At the HSE06@PBE level, α-SnS shows a calculated smallest direct gap of 1.533 eV. When it is measured, the smallest direct gap is 1.33 eV (orthorhombic layered, single crystal, 300 K, spectroscopic ellipsometry).